{"compound": "trigonal ordered WS0.5Se1.25Te0.25", "space_group": "P3m1", "method": "GFN1-xTB (tight binding)", "minimum optical phonon frequency ω_min at the Γ point (imaginary modes negative) [1/cm]": 17.32}
{"compound": "FeN3O3Br", "space_group": "P63mc", "system": "at 1 GPa", "method": "DFT-LDA", "atomic volume [Å³/atom]": 15.1}
{"compound": "hexagonal FeGe", "space_group": "P6/mmm", "system": "uniaxially strained by +3% along [0001]", "method": "r²SCAN-L", "density of states N(E) averaged over approximately E_F ± 0.2 eV [states/eV per atom]": 0.805, "spin polarization ratio near the Fermi energy [%]": -0.33, "largest local magnetic moment (spin contribution) [Bohr magnetons]": 2.032, "experiment": "unstrained FeGe (P6/mmm): ordered moment 1.6 μB (single crystal, for Fe, 4.2 K, single-crystal neutron diffraction)"}
{"compound": "rhombohedral CaCoNi2Ga4", "space_group": "R-3m", "method": "MACE-MPA-0 (machine-learned potential)", "atomic volume [Å³/atom]": 15.9}
{"compound": "Sn3Bi2Se6", "space_group": "P-31m", "method": "r2SCAN meta-GGA", "atomic volume [Å³/atom]": 29.7}
{"compound": "Ca2MgPt4Ge3", "space_group": "P-4m2", "method": "HSE06 hybrid DFT", "theoretical band gap [eV]": 0.00}
{"compound": "tetragonal LuOI", "space_group": "P4/nmm", "method": "r²SCAN+SOC", "theoretical band gap [eV]": 3.47}
{"compound": "TlSe-type In0.5Ga0.5Se", "space_group": "I4/mcm", "system": "(001) biaxial strain, ε = +3.6%", "method": "HSE06 hybrid DFT", "theoretical direct band gap [eV]": 0.532, "E_strained − E_unstrained [meV per atom]": 10.59, "average in-plane stress (tensile positive) [GPa]": 1.672}
{"compound": "Cs2AuBi", "space_group": "Cmcm", "system": "+3% biaxial strain in the (100) plane", "method": "HSE06 hybrid DFT", "remark": "doubtful", "harmonic mean of the directional hole effective masses [m_0]": 1.262}
{"compound": "rhombohedral Mg3CdZn3O7", "space_group": "R3m", "method": "WC", "remark": "doubtful: it includes the strain energy of another functional's geometry", "ΔH_f [eV atom⁻¹]": -1.92}
{"compound": "CdI2-type HfSe2", "method": "r²SCAN+D3(BJ)", "lattice parameter a [Å]": 3.743, "lattice parameter c [Å]": 6.200, "ρ [g/cc]": 7.425, "average nearest-neighbor distance [Å]": 2.662, "experiment": "a = 3.742, c = 6.16 Å, density 7.46 g/cm³"}
{"compound": "rhombohedral Mg3Cd4Se7", "space_group": "R3m", "method": "DFT-LDA", "remark": "doubtful: it includes the strain energy of another functional's geometry", "ΔH_f [eV atom⁻¹]": -0.80}